| Formula | Space group | Case | Method | Remark | Result | observed |
|---|---|---|---|---|---|---|
| Sc₂Pt₂Ga | - | film, in (100) orientation,, thickness ≈ 8 Å, indices referred to the ordered cell, Al substituted for the outermost Ga | HSE06 | - | computed bandgap energy 0.00 eV | - |
| Zr₂WSi₂ | P4/mbm | - | r²SCAN+rVV10 | - | near-Fermi-level density of states (DOS, window half-width ≈ 0.4 eV) 0.344 states/eV per atom | - |
| VAu | P2₁/m | (010) surface, 8.2 Å thick layer | HSE06 | - | computed bandgap energy 0.00 eV | - |
| Ca₆NiAs₂ | P6̄2m | (101̄0) surface, 20.4 Å thick layer | r²SCAN+rVV10 | - | computed bandgap energy 0.00 eV | - |
| Rh₂Pd₁₃ | P1̄ | - | r2SCAN | doubtful: a missing or small moment may come from starting with too little spin, or none | maximum site-projected spin moment 0.001 Bohr magnetons | - |
| LiCl (lithium chloride) | P6₃/mmc | (112̄0) surface, 10.6 Å thick layer | HSE12s | - | computed minimum direct energy gap 7.512 eV | bulk LiCl (Fm-3m): band gap 9.4 eV |
| HfZr₅S₂Se₁₀ | P1 | - | B3LYP | doubtful: it includes the strain energy of another functional's geometry | Zr₃SSe₅–Hf₃SSe₅ mixing energy (P31m endmembers as reference) 0.137 meV per atom | - |
| Cu₃AgBi₂O₈ | P1̄ | - | SevenNet-0 (machine-learned potential) | - | volume per atom 12.4 Å³/atom | - |
| Ta₃Mo | C2/m | (100) surface, 4.6 Å thick layer | PBEsol | - | γ_surf 2.81 J m-2 | - |
| Sc4Ir2In | R-3m | Pd substituting for Ir, 1 in 8 | PET-MAD-S 1.6 (machine-learned potential) | - | ΔE_sub 0.30 eV | - |
| Cu₂SnS₃ (dicopper tin trisulfide) | Imm2 | (010) surface, 11.4 Å thick layer | r²SCAN+SOC | - | E_vac − E_VBM 4.84 eV | Cu2SnS3 (Cc): ionisation energy 5.18 eV (powder, photoemission yield spectroscopy) |
| Co₂Pd₄NiPt | Pm | - | PBEsol | - | near-Fermi-level density of states (DOS, window half-width ≈ 0.4 eV) 1.200 states/eV per atom; spin polarisation near the Fermi level -43.64 %; maximum site-projected spin moment 1.950 Bohr magnetons | - |
| SnGe₄Se₂Te₃ | R3m | (112̄0) surface, 6.2 Å thick layer | HSE06 | doubtful: the cell's symmetry or starting geometry may have kept it from a lower structure | computed minimum direct energy gap 1.212 eV | - |
| Ta₃Al₂ | P4/mbm | (100) surface, 6.9 Å thick layer | r2SCAN | - | γ_surf 2.87 J m-2 | - |
| AgBC₄N₄ (silver tetracyanoborate) | P4̄3m | substitutional Co on the Ag site (Co(Ag)), 1 out of 4 | WC | - | net μ_spin per cell 2 Bohr magnetons; maximum site-projected spin moment 1.879 Bohr magnetons | - |
| SrH₄N₂ | I4₁/amd | (110) surface, 9.6 Å thick layer | LDA | doubtful: it includes the strain energy of another functional's geometry | γ_surf 0.48 J m-2 | - |
| Ta2W2MoS10 | Cm | sheet, 2 layers | r²SCAN+D3(BJ) | - | cleaving energy 0.49 J m-2 | - |
| Pb₂SeTe | I4₁/amd | (101) surface, 11.2 Å thick layer | PBEsol | - | computed bandgap energy 0.70 eV | bulk PbSe0.5Te0.5 (alloy, Fm-3m): band gap 0.3 eV (300 K, optical gap) |
| GeSi₁₃C₂ | Cm | - | SCAN+rVV10 | - | near-Fermi-level density of states (DOS, window half-width ≈ 0.4 eV) 0.084 states/eV per atom | - |
| Mg₂CuAs₂O₈ | P1̄ | neutral vacant Mg site (Va(Mg)), 26-atom host supercell, chemical potentials taken from the elemental phases | PBEsol+D3(BJ) | doubtful: it includes the strain energy of another functional's geometry | formation energy 8.29 eV | - |
| TiNbGe | P4/nmm | (101) surface, 9.7 Å film | HISS | - | workfunction 3.08 eV | - |
| Cs₂NbSBr₅ | I4mm | neutral Br on the S site (Br(S)), 36-atom host supercell, chemical potentials taken from the elemental phases | PET-OMat-S (machine-learned potential) | - | formation energy -0.55 eV | - |
| Hf4Nb2Al3C3 | C2/c | neutral Al interstitial, 24-atom cell | r2SCAN | - | near-Fermi-level density of states (DOS, window half-width ≈ 0.4 eV) 0.327 states/eV per atom | - |
| IrNi₅Zn₄ | P4/mmm | (101) surface, 10.4 Å thick layer | r2SCAN | - | mean nearest-neighbour (NN) spacing 2.437 Å; separation of the film's two opposite outermost atomic planes 9.759 Å; shortest interatomic distance 2.311 Å | - |
| RbBrF | Fmmm | - | SevenNet-l3i5 (machine-learned potential) | - | volume per atom 28.6 Å³/atom | - |
| LaScGa6 | P4/mmm | Hg substituting for Ga (next to 8 Ga and 4 La), 1 in 24 | r²SCAN+SOC | - | ΔE_sub 0.16 eV | - |
| Fr2NaFeCl6 | Fm-3m | neutral Fe interstitial, 30-atom cell, from the pure elements | r2SCAN | doubtful | formation energy 0.88 eV | - |
| Ta3WS6Se2 | Imm2 | neutral Se-on-S antisite (next to 2 Ta and 1 W), 24-atom cell | r²SCAN+D3(BJ) | - | near-Fermi-level density of states (DOS, window half-width ≈ 0.4 eV) 0.473 states/eV per atom | - |
| Y3Sc2SiTe5 | C2/m | - | MACE-MPA-0 (machine-learned potential) | - | speed of sound (shear waves, polycrystal) 2.476 km/s; elastic-constant Debye temperature T_D 262.9 K | - |
| YAu₂Ga₂ | P4/nmm | (100) surface, 8.5 Å thick layer | r²SCAN+SOC | doubtful: it includes the strain energy of another functional's geometry | γ_surf 1.14 J m-2 | - |
| ZrNbW₄ | F4̄3m | substitutional Sc on the Zr site (Sc(Zr)), 1 out of 4 | MS1 | doubtful: it includes the strain energy of another functional's geometry | ΔE_sub 0.19 eV | - |
| Mg₂Ga₃AlO₈ | C2/m | neutral vacant Mg site (Va(Mg)), 28-atom supercell | r²SCAN+rVV10 | - | net μ_spin per cell 2 Bohr magnetons; maximum site-projected spin moment 0.401 Bohr magnetons | - |